Calculated properties

r²SCAN run on Mn2HfAsP (#107) finished: atomic volume = 14 Å^3/atom
MACE-MPA-0 (machine-learned potential) run on GaOs2W (#123) finished: atomic volume = 14 Å^3/atom
MACE-MPA-0 (machine-learned potential) run on Hf3VSc3N8 (#166) finished: atomic volume = 12 Å^3/atom
GGA-PBEsol run on zinc-blende cadmium(II) sulfide, +2% [110] uniaxial strain finished: atomic volume = 25 Å^3/atom; vs experiment: unstrained CdS (F-43m): volume = 24.81 Å³/atom (diffraction)
SevenNet-0 (machine-learned potential) run on CuCo (#5) finished: atomic volume = 11 Å^3/atom
LDA run on TiSHCl (#160), -1.6% biaxial strain parallel to (0001) finished: atomic volume = 13 Å^3/atom
GGA-PBEsol run on Cu3Pt4Mn2Fe3 (#10) finished: atomic volume = 13 Å^3/atom
rMS-RPBEl run on Ta2TiV2C5 (#160) finished: atomic volume = 10 Å^3/atom
LDA run on Ag2PdO2 (Immm), +2% biaxial strain in the (010) plane finished: atomic volume = 13 Å^3/atom; vs experiment: unstrained Ag2PdO2 (Immm): volume = 13.56 Å³/atom (diffraction)
r²SCAN run on Sn3Mg4S7 (#44), pressure: 1.5 GPa finished: atomic volume = 20 Å^3/atom
PET-OMat-S (machine-learned potential) run on CrTi2HfN4 (Cmmm) finished: atomic volume = 10 Å^3/atom
r2SCAN-L run on niobium arsenide (NbAs) (#109) finished: atomic volume = 18 Å^3/atom; vs experiment: volume = 17.39 Å³/atom (diffraction)
PET-OMAD-S+D3(BJ) (machine-learned potential) run on niobia (Nb2O5) (#2), pressure: 16 GPa finished: atomic volume = 10 Å^3/atom; vs experiment: Nb2O5 (C2/c) at ambient pressure: volume = 11.91 Å³/atom (diffraction)
HSE06 run on AlGaAs2 (#156) finished: atomic volume = 23 Å^3/atom
rev-vdW-DF2 run on As2SO2 (#1) (remark: doubtful: it relaxed to a cell whose proportions differ from the given one's by over 8%) finished: atomic volume = 19 Å^3/atom
PET-OMAD-S (machine-learned potential) run on TaZr5Ge4 (#83), +2% biaxial strain parallel to (001) finished: atomic volume = 19 Å^3/atom